First-principles data

- GeHf5N8 [Pm]: GLLB-SC (remark: doubtful) mean electron mass 0.45 m_e
- Hg2SSe [Cm]: PET-OMat-S (machine-learned potential) volume 29 Å³/atom
- Ga2S2Te [I4_1md], (001)-plane biaxial strain: -1.2%: PBE computed band gap 2.0 eV
- ErScC4 [Pmmm]: r2SCAN net moment 0.5 μB/atom
- Ni3Cu3Sn2 [Amm2]: LAK density of states within about 0.2 eV of the Fermi level 0.537 states/eV per atom
- In2GaAsN4 [I-4]: PBEsol volume 14 Å³/atom
- HfZrS4 [P-4m2]: HSE06@PBE computed smallest direct gap 1.870 eV
- scheelite ThGeO4, (001)-plane biaxial strain: +1.5%: r²SCAN+D3(BJ) energy relative to the unstrained cell 5.531 meV/atom, mean in-plane stress, positive in tension 4.596 GPa
- InSb [Immm]: r²SCAN+D4 density of states within about 0.2 eV of the Fermi level 0.364 states/eV per atom, mean Fermi velocity 13.31 10⁵ m/s
- PtPdSi2 [Pmn2_1], (001)-plane biaxial strain: -1.6%: PET-OMat-S (machine-learned potential) energy relative to the unstrained cell 5.810 meV/atom, mean in-plane stress, positive in tension -3.831 GPa
- K3Ta2NbO9 [P4/mmm]: PBEsol lattice constant a 3.986 Å, lattice constant c 11.96 Å, density 6.260 g/cm³, mean distance to the nearest neighbour 2.157 Å
- Pt3Co2Ni [Cmmm]: PET-OMat-S (machine-learned potential) lowest optical phonon at the zone centre (negative if imaginary) 90.99 cm⁻¹
- Y2TiAlO6 [Fm-3m]: LAK computed band gap 0.0 eV
- Bi2Ni4O9 [P2_1]: PBE+U net moment 0.0 μB/atom
- SnGeSi6 [Cm], +1.6% biaxial strain in the (010) plane, other dimensions held: PBE0@PBE computed smallest direct gap 1.783 eV
- TiTaC2 [R-3m]: PET-OMat-S (machine-learned potential) energy of formation -0.8 eV/atom
- Mn3AlC [Pm-3m]: r2SCAN density of states within about 0.2 eV of the Fermi level 0.540 states/eV per atom, spin polarisation near the Fermi level -35.81 %, largest spin moment on one atom 3.229 μB; vs experimental value: ordered moment = 1.25 μB (perovskite type, for Mn)
- NaRb3H4 [Pmmm], +0.5% [010] uniaxial strain: LDA hole mass (harmonic mean over directions) 0.626 m_e
- Cu2ClBr [P3m1]: LDA mean electron mass 0.15 m_e
- InAl2F9 [P4/mmm], at a pressure of 3 GPa: mBJ mean electron mass 0.79 m_e
- NiZnTi2O6 [R3]: rigid-ion Morse (force field) bulk modulus 171 GPa
- Na2TaNbO6 [P4/mmm], (001)-plane biaxial strain: -4.5%: PET-OMat-S (machine-learned potential) energy relative to the unstrained cell 86.21 meV/atom, mean in-plane stress, positive in tension -26.81 GPa
- Sn2SSe3 [P3m1], (0001)-plane biaxial strain: -0.75%: PBE+D3(BJ) mean electron mass 0.29 m_e
- InScN2 [P3m1]: LDA (remark: without LO-TO splitting) top optical phonon 572 cm-1
- CaCH2O3Cl [C2/m], (001)-plane biaxial strain: -1%: r2SCAN volume 12 Å³/atom; vs experimental value: unstrained CaCH2O3Cl (C2/m): volume = 11.88 Å³/atom (diffraction)
- Ca5Mn2Sb6 [Pbam]: PBE volume 29 Å³/atom
- CdZn2S2Se [Imm2], at the lattice parameters of MgZn2S2Se: PBEsol (remark: without LO-TO splitting) top optical phonon 329 cm-1
- FeGeSiO6 [P2]: PBEsol computed band gap 0.5 eV
- CrOBr, free-standing 2D crystal: optB86b-vdW ionization energy 5.3 eV
- Hf3Se2Te4 [P3m1], at the lattice parameters of Ti3Se2Te4: PBE+D3(BJ) mean distance to the nearest neighbour 2.731 Å, mean distance from the Hf site to its 6 nearest neighbours 2.755 Å
- Cs2Te [P6_3/mmc]: PBEsol density 4.731 g/cm³, mean distance to the nearest neighbour 3.765 Å, lattice constant a 6.276 Å, lattice constant c 8.096 Å, mean distance from the Te site to its 3 nearest neighbours 3.624 Å; vs experimental value: Cs2Te (Pnma): density = 4.3 g/cm³ (pycnometric)
- L12 LuAl3 [Pm-3m], at the lattice parameters of LuGa3: r2SCAN density of states within about 0.2 eV of the Fermi level 0.298 states/eV per atom, shear modulus (Hill average) 73.83 GPa, Young's modulus (Hill average) 172.5 GPa, elastic constant C11 181.6 GPa, elastic constant C12 39.11 GPa, elastic constant C44 75.60 GPa